DFT results

When tungsten mononitride (WN) (P6<sub>3</sub>/mmc) is calculated with DFT (PBEsol), the bulk modulus B is 393 GPa. In experiments on WN (P-6m2), the bulk modulus is 342 GPa (powder, hydrostatic volume compression).
We ran DFT (PBEsol) on Zn<sub>2</sub>Be<sub>2</sub>S<sub>3</sub>Se (P3m1) and found that its bulk modulus B is 82 GPa.